First-principles data

VLiS₂ [P3̄m1]
functional: r²SCANh
V/N: 16 A^3/atom
experiment: volume 15.19 Å³/atom (diffraction)

HfLiCs₃O₄ [P2₁/m]
functional: HSE06
V/N: 26 A^3/atom

YSbTe4 [P4/nmm]
functional: optB86b-vdW
V/N: 30 A^3/atom

Cd₂Pb₃O₈ [P4₃32]
functional: r2SCAN
V/N: 16 A^3/atom

GaAlB₂O₆ [R3̄]
functional: r2SCAN
V/N: 8 A^3/atom

Re₄Mo₃W [Pmm2]
functional: r2SCAN
V/N: 15 A^3/atom

Zr₃Sc₂Sb₃ [P6₃/mcm]
functional: r2SCAN
V/N: 22 A^3/atom

Nb₂TaK₃B₆O₁₈ [Pmn2₁]
functional: r2SCAN
V/N: 14 A^3/atom